Simulation summary

Within GGA-PBEsol, ScGa2In3N6 (space group C2/m) is found to have a calculated Eg^dir of 1.540 eV.
ZrPdSn (space group No. 216) (biaxial ε∥ = -0.75%, (111) plane) was studied in GGA-PBE, where its minimum optical phonon frequency ω_min at the Γ point (imaginary modes negative) equals 169.1 cm-1.
GeSi3 (space group P2/m) (+1% uniaxial strain along [100]) was studied in GGA-PBE, where its a equals 6.509 Å, its lattice parameter b equals 3.903 Å, its lattice constant c equals 6.742 Å, its density ρ equals 3.042 g/cm3, its avg. NN distance rNN equals 2.381 Å and its minimum first-shell coordination distance d_min of Si equals 2.346 Å.
Within r2SCAN+D3(BJ), a 2D slab of HgGeTe2 is found to have a calculated bandgap of 0.00 eV.
Within HSE06@PBE, GeSiC2 (space group No. 156) is found to have a calculated Eg^dir of 4.257 eV.
Cd2GeSiO6 (space group No. 146) was studied in LDA (remark: doubtful), where its direction-averaged hole mass mh (harmonic mean) equals 2.167 m_e.
BaSrCuO3 (space group No. 44) was studied in GGA-PBEsol, where its calculated bandgap equals 0.00 eV.
Within PBE+D3(BJ), Bi4AsO4Br (space group C2/m) is found to have an atomic volume of 19.5 A^3/atom.
theta-aluminum oxide (biaxial ε∥ = +1.5%, (001) plane) was studied in GGA-PBE, where its atomic volume equals 9.9 A^3/atom. Measurements on unstrained Al2O3 (C2/m) find a volume of 9.37 Å³/atom (diffraction).
Within vdW-DF, Zr2VCN2 (space group No. 164) (remark: doubtful) is found to have a density of states N(E) averaged over approximately EF ± 0.2 eV of 0.469 states/eV per atom.
AlAsO4 (aluminum arsenate) (space group No. 82) (biaxial ε∥ = +1.6%, (001) plane) was studied in HSE06@PBE, where its calculated bandgap equals 6.34 eV.
Zn2GaAl3O8 (space group No. 8) was studied in GGA-PBE, where its calculated bandgap equals 2.20 eV.
Li9P2N (space group R-3m) (+1.5% biaxial strain in the (10-10) plane) was studied in GGA-PBEsol, where its minimum optical phonon frequency ω_min at the Γ point (imaginary modes negative) equals -74.34 cm-1, its average electronic part of the relative permittivity equals 5.721 and its static refractive index n(0) averaged over directions equals 2.392.
Within MS2, InN (indium nitride) (space group No. 194) is found to have a calculated bandgap of 0.00 eV. Experimentally, InN (phase not stated) has a band gap of 0.7 eV (298 K, low doping, approximate).
Cr2GaAs (space group No. 4) (applied [100]–[010] shear of +6.75%) was studied in GGA-PBEsol, where its density of states N(E) averaged over approximately EF ± 0.2 eV equals 0.932 states/eV per atom, its spin polarization near the Fermi level equals 22.66 %, its maximum local spin moment equals 1.276 Bohr magnetons, its strain energy equals 17.48 meV/atom and its shear stress τ equals 6.275 GPa.
Within GGA-PBE, MgGeN2 (magnesium germanium nitride) (space group No. 14) (biaxial ε∥ = +1%, (010) plane) is found to have an electron effective mass m* of 0.23 m_e.
Within PET-MAD-S 1.6 (machine-learned potential), WSiC2 (space group Pm) (remark: without LO-TO splitting) is found to have a highest optical phonon frequency at Γ of 903 cm-1.
Within GGA-PBEsol, MnCoNi6 (space group No. 123) is found to have an a of 3.486 Å, a lattice constant c of 7.003 Å, a density ρ of 9.095 g/cm3 and an avg. NN distance rNN of 2.448 Å.
Pt3PdZn4 (space group No. 25) (biaxial ε∥ = +1.5%, (001) plane) was studied in SevenNet-l3i5 (machine-learned potential), where its atomic volume equals 15.0 A^3/atom.
HgBa2CuO4 (space group No. 123) (biaxial ε∥ = +1.5%, (001) plane) was studied in LDA, where its lattice strain perpendicular to the (001) planes equals -1.161 %.
Within SevenNet-l3i5+D3(BJ) (machine-learned potential), HfZr4O10 (space group I4/mmm) is found to have a minimum optical phonon frequency ω_min at the Γ point (imaginary modes negative) of 68.20 cm-1.
Within PBE+U, MnZn2VF10 (space group No. 14) is found to have a formation energy per atom of -2.80 eV/atom.
K2TaSbO6 (space group P4/mmm) was studied in r²SCAN, where its electron effective mass m* equals 0.25 m_e.
Ba3SrSn4O12 (space group No. 25) (under uniaxial strain of -2.4% in the [100] direction) was studied in MACE-MPA-0 (machine-learned potential), where its strain energy equals 5.567 meV/atom and its tension-positive uniaxial stress equals -5.212 GPa.